Computed values

| compound | space group | method | result | measured |
|---|---|---|---|---|
| InScSe3 | #36 | the study of doping limits (r2SCAN+rVV10, against HSE06's band edges) | n-type doping limit below the conduction-band bottom -0.22 eV; p-type doping limit above the valence-band top 0.22 eV; higher doping limit 0.22 eV | - |
| KNa3Al4S6 | C2/m | r2SCAN+rVV10 | volume 21.7 Å³/atom | - |
| ScCu4Ag | F-43m | r2SCAN meta-GGA | bulk modulus 132 GPa | - |
| Fe3Ni12Ge | Im-3m | r2SCAN meta-GGA | volume 10.9 Å³/atom | - |
| beta-Zn2V2O7 | C2/m | HSE06 hybrid DFT | volume 12.6 Å³/atom | volume 12.71 Å³/atom (diffraction) |
| CeHf3O8 | P1 | r2SCAN meta-GGA | density 9.43 g/cm³; energy above competing phases 56 meV/atom; cohesive energy 7.54 eV/atom | - |
| O16Si7Tc | #1 | r2SCAN0 | volume 15.4 Å³/atom | - |
| As2CaMg2 | #164 | r2SCAN+rVV10 | volume 23.1 Å³/atom | volume 23.26 Å³/atom (diffraction) |
| Ta4MoAs4 | I4/m | r2SCAN meta-GGA | shear modulus 81 GPa; Young's modulus 204 GPa | - |
| In2SSn | #122 | QSGW | least direct gap by QSGW 0.25 eV | - |
| Nb4O12Sr3 | #204 | r2SCAN meta-GGA | elongation of the equilibrium shape 1; flatness of the equilibrium shape 1; mean surface energy of the equilibrium shape 1.257 J/m²; formation energy of a 5 nm particle -2.989 eV per atom | - |
| Ag2In2S3Se | #5 | r2SCAN+rVV10 | bulk modulus 58 GPa | - |
| Cu2S2SiTe2Zn | #5 | HSE06+D3 | volume 21.2 Å³/atom | - |
| Au4HgPd7 | #2 | r2SCAN meta-GGA | net magnetic moment 0.00 μB/atom | - |
| KNa2BaFeTi3Si4O18 | P1 | r2SCAN+U | shear modulus 50 GPa; Young's modulus 127 GPa | - |
| Ag3Ba4In | #6 | r2SCAN meta-GGA | net magnetic moment 0.00 μB/atom | - |